Computed values

hybrid DFT (HSE06) gives the (010) surface of SrNi2ZnF8 in Cmmm (10.5 Å film) a calculated energy band gap of 5.34 eV.
When Cu3Nb2O8 (P-1) is measured, the band gap is 2.5 eV (film, 145 nm, 295 K, UV-vis absorption edge). hybrid DFT (HSE06) gives Sc substituting for Cu (site 2 of 2) in Cu3Nb2O8 in P-1 (8.33% Sc) (remark: not the ground state; doubtful) a calculated maximum gap around the Fermi energy of 1.733 eV.
DFT (PBEsol) predicts that BaCaMg in I4mm has an electronic DOS in a window of about ±0.4 eV centered on the Fermi energy of 1.098 states/eV per atom.
DFT (r2SCAN) predicts that the (10-11) surface of Ag2CuAl2 in R-3m (4.9 Å film) has an electronic DOS in a window of about ±0.2 eV centered on the Fermi energy of 0.410 states/eV per atom.
DFT (r2SCAN) predicts that a neutral vacant I site in Cu₂ZnI₄ in I4̄2m, tetragonal (35-atom cell) has a net spin magnetic moment per cell of 1 μ_B and a largest on-site spin moment of 0.353 μ_B.
DFT (PBEsol) gives a substitutional vanadium impurity at the Si site (site 1 of 2) in silica in C2/c, monoclinic (4.17% V) a net spin magnetic moment per cell of 1 μ_B and a largest on-site spin moment of 0.748 μ_B.
SevenNet-0+D3(BJ) (machine-learned potential) predicts that La₂Ti₂SiO₉ in C2/m, monoclinic has a formation energy per atom of -3.34 eV/atom.
PET-OMat-S (machine-learned potential) gives Ir4Co2Ru3 in Immm a polycrystalline shear wave velocity of 3.395 km s⁻¹ and a Debye temperature derived from elastic moduli of 470.4 K.